{"formula": "cubic HgTe", "sg": "F-43m, cubic", "xc": "PBE+D3", "elastic stiffness coefficient c33 [GPa]": 48.6, "elastic stiffness coefficient c44 [GPa]": 18.7, "elastic stiffness coefficient c66 [GPa]": 18.7, "measured": "C44 = 21.1 GPa (zinc blende, 300 K)"}
{"formula": "zinc-blende GaP", "sg": "F-43m, cubic", "xc": "r2SCAN0", "calculated energy gap [eV]": 3.05, "measured": "band gap = 2.25 eV (p-type)"}
{"formula": "TeI4", "sg": "I41/amd, tetragonal", "xc": "r2SCAN+D3", "lattice constant a [Å]": 16.996, "lattice parameter c [Å]": 11.859, "measured": "a = 16.12, c = 11.2 Å (tetragonal, X-ray diffraction)"}
{"formula": "SiI4", "sg": "Pa-3, cubic", "xc": "HSE06", "calculated energy gap [eV]": 4.01}
{"formula": "Tl2TeI6", "sg": "P21/c", "case": "on the r2SCAN+rVV10 structure", "xc": "HSE06", "calculated energy gap [eV]": 2.06, "measured": "optical gap = 1.47 eV (optical)"}
{"formula": "NaNO2", "sg": "Imm2, orthorhombic", "xc": "PBE", "bulk modulus [GPa]": 24, "measured": "bulk modulus = 21.9 GPa (single crystal, X-ray diffraction in a diamond anvil cell)"}
{"formula": "Lu5Sn3", "sg": "P63/mcm, hexagonal", "xc": "rVV10", "cell volume per atom [Å^3/atom]": 26.7}
{"formula": "La2S3", "sg": "Pnma, orthorhombic", "xc": "HSE06", "formation energy from the elements [eV per atom]": -2.44, "measured": "formation enthalpy = -1287 kJ/mol (orthorhombic)"}
{"formula": "zinc-blende GaSb", "xc": "LAK", "bulk modulus [GPa]": 50, "measured": "bulk modulus = 57 GPa"}
{"formula": "Hg3AsS4Cl", "sg": "P63mc, hexagonal", "xc": "revTPSS", "lattice constant a [Å]": 7.495, "lattice parameter c [Å]": 9.239, "measured": "a = 7.451, c = 9.003 Å (hexagonal)"}
{"formula": "inverse spinel NiFe2O4", "sg": "Imma", "xc": "PBE0", "calculated energy gap [eV]": 3.35}
{"formula": "YbB6", "sg": "Pm-3m, cubic", "xc": "optB86b-vdW", "cell volume per atom [Å^3/atom]": 9.9}
{"formula": "Li2SO4·H2O", "sg": "P21, monoclinic", "xc": "r2SCAN+D3", "cell volume per atom [Å^3/atom]": 9.9, "measured": "volume = 10.33 Å³/atom (diffraction)"}
{"formula": "AlO(OH)", "sg": "Pmn21", "xc": "LAK", "lattice constant a [Å]": 2.839, "unit-cell parameter b [Å]": 4.272, "lattice parameter c [Å]": 4.748, "measured": "a = 2.832, b = 4.224, c = 4.713 Å (diffraction, on the paper's own axes)"}
{"formula": "NdGaO3", "sg": "Pnma", "xc": "r2SCAN+rVV10", "highest zone-center phonon frequency with LO-TO splitting [1/cm]": 707}
{"formula": "K2Mg(CO3)2", "sg": "R-3m, rhombohedral", "xc": "optB86b-vdW", "bulk modulus [GPa]": 63, "measured": "bulk modulus = 57 GPa (single crystal, synchrotron single-crystal XRD in a diamond-anvil cell)"}
{"formula": "OsO4", "sg": "C2/c, monoclinic", "xc": "SCAN", "formation energy from the elements [eV per atom]": -1.04, "measured": "formation enthalpy = -94.2 kcal/mol (yellow, 298 K)"}
{"formula": "monoclinic KLuW2O8", "xc": "r2SCAN+D4", "lattice constant a [Å]": 10.589, "unit-cell parameter b [Å]": 10.215, "lattice parameter c [Å]": 7.468, "angle β between lattice vectors a and c [degrees]": 130.78, "measured": "a = 10.576, b = 10.214, c = 7.487 Å (single crystal, single-crystal X-ray diffraction, on the paper's own axes)"}
{"formula": "half-Heusler TiNiSn", "xc": "vdW-DF3-opt2", "sound velocity, longitudinal [km/s]": 5.57, "transverse speed of sound [km/s]": 3.11, "characteristic Debye temperature Θ [K]": 399, "measured": "Debye temperature = 417 K (calorimetric, low-temperature specific heat)"}
{"formula": "LiMnPO4", "sg": "Pnma", "xc": "r2SCAN0", "calculated minimum direct band gap [eV]": 6.85}
{"formula": "NaCl-type YbSe", "xc": "rVV10", "bulk modulus [GPa]": 54, "measured": "bulk modulus = 61 GPa (298 K)"}
{"formula": "CsBi3Se5", "sg": "Pnma", "case": "on the r2SCAN+rVV10 structure", "xc": "G₀W₀@r2SCAN", "calculated energy gap [eV]": 1.64}
{"formula": "spinel ZnCr2O4", "xc": "PBE+U", "elastic stiffness coefficient c33 [GPa]": 252, "elastic stiffness coefficient c44 [GPa]": 85.2, "elastic stiffness coefficient c66 [GPa]": 85.2}
{"formula": "Ba2EuSbO6", "sg": "Fm-3m, cubic", "xc": "B3LYP", "remark": "of the electrons alone, at long wavelengths", "n": 1.97, "optical anisotropy Δn": 0.00791}